First-principles data

Crystal	Space group	System	Method	Remark	Result	experiment
Ti3Sb	Pm-3n	In substituting for Sb, 1 in 8	PBEsol	-	density of states within about 0.4 eV of the Fermi energy 1.466 states/eV per atom	-
PbSi2Ge3	I-4m2	-	PBEsol	-	density of states within about 0.4 eV of the Fermi energy 0.113 states/eV per atom	-
SnSi4C	P3m1	under -1.6% of biaxial strain in the (0001) plane (on the ordered crystal's own axes)	PBEsol	-	density of states within about 0.4 eV of the Fermi energy 0.268 states/eV per atom	-
YSc5N6	P-3m1	-	LDA	-	density of states within about 0.4 eV of the Fermi energy 0.044 states/eV per atom	-
maslovite (PtBiTe)	-	neutral Bi-on-Pt antisite defect, 24-atom cell	PBEsol	-	density of states within about 0.4 eV of the Fermi energy 0.398 states/eV per atom	-
ordered HfSe1.5Te0.5	P3m1	S substituting for Se (site 3 of 3), 1 in 12	rSCAN	-	density of states within about 0.4 eV of the Fermi energy 0.138 states/eV per atom	-
Co3Ni4Cu3	P3m1	Fe substituting for Co (next to 6 Co and 6 Ni), 11.1% Fe	PBEsol	-	density of states within about 0.4 eV of the Fermi energy 0.930 states/eV per atom; spin polarization P close to the Fermi level -44.98 %; total magnetization of the cell 21.05 μ_B; highest spin moment of any atom 2.588 μ_B	-
IrCoAl2	P4/mmm	-	PBE	-	density of states within about 0.4 eV of the Fermi energy 0.318 states/eV per atom; spin polarization P close to the Fermi level 15.31 %; highest spin moment of any atom 0.270 μ_B	-
CoNiAl2	C2/m	Ga substituting for Ni, under +0.5% of biaxial strain in the (001) plane, 1 in 8	PBEsol	-	density of states within about 0.4 eV of the Fermi energy 0.539 states/eV per atom; spin polarization P close to the Fermi level -1.26 %; highest spin moment of any atom 0.260 μ_B	-
Ti3WAl8	Amm2	neutral W-on-Ti antisite (site 1 of 3), 36-atom cell	r²SCAN	-	density of states within about 0.4 eV of the Fermi energy 0.480 states/eV per atom	-
Ti3TaNi2Al6	P2/m	-	PBE	-	density of states within about 0.4 eV of the Fermi energy 0.590 states/eV per atom	-
Mo6PtAl	Pm-3	-	AM05	doubtful: the average over energy may be far from the value at the Fermi level itself, and can even change the other way	density of states within about 0.4 eV of the Fermi energy 0.653 states/eV per atom	-
InGaAsSb	R3m	-	PBEsol	-	density of states within about 0.4 eV of the Fermi energy 0.102 states/eV per atom	-
ordered Pt2Ge0.5Si0.5	C2/m	neutral Pt-on-Si antisite defect, 24-atom cell	r²SCAN	-	density of states within about 0.4 eV of the Fermi energy 0.365 states/eV per atom	-
Co2B	I4/mcm	-	PW91	-	density of states within about 0.4 eV of the Fermi energy 1.043 states/eV per atom; spin polarization P close to the Fermi level -47.68 %; highest spin moment of any atom 0.973 μ_B	ordered moment 0.8 μB (tetragonal CuAl2-type, for Co)
NbMoB4	P6/mmm	-	WC	-	density of states within about 0.4 eV of the Fermi energy 0.382 states/eV per atom	-
CoAl2	P-3m1	Zn substituting for Co, 12.5% Zn	PBEsol	-	density of states within about 0.4 eV of the Fermi energy 0.699 states/eV per atom; spin polarization P close to the Fermi level -39.60 %; total magnetization of the cell 9.248 μ_B; highest spin moment of any atom 1.508 μ_B	-
ThAu	Cmcm	Ba substituting for Th, 1 in 12	r²SCAN	-	density of states within about 0.4 eV of the Fermi energy 0.997 states/eV per atom	-
ScHf2ZrN	Cmcm	-	revTPSS	doubtful: the average over energy may be far from the value at the Fermi level itself, and can even change the other way	density of states within about 0.4 eV of the Fermi energy 0.656 states/eV per atom	-
YLuB4C4	P4/m	neutral Y-on-Lu antisite defect, 40-atom cell	rev-vdW-DF2	-	density of states within about 0.4 eV of the Fermi energy 0.166 states/eV per atom	-
SrAl4	I4/mmm	La substituting for Sr, 1 in 5	PW91	-	density of states within about 0.4 eV of the Fermi energy 0.330 states/eV per atom	-
ZrTiCu2	Cm	Ag substituting for Ti (6-fold site), 25% Ag	LDA	-	density of states within about 0.4 eV of the Fermi energy 0.962 states/eV per atom	-
Ti6BSi2	P-62m	-	PBE	-	density of states within about 0.4 eV of the Fermi energy 0.696 states/eV per atom	-
C40 NbSi2	P6222	-	PBE	-	density of states within about 0.4 eV of the Fermi energy 0.330 states/eV per atom	-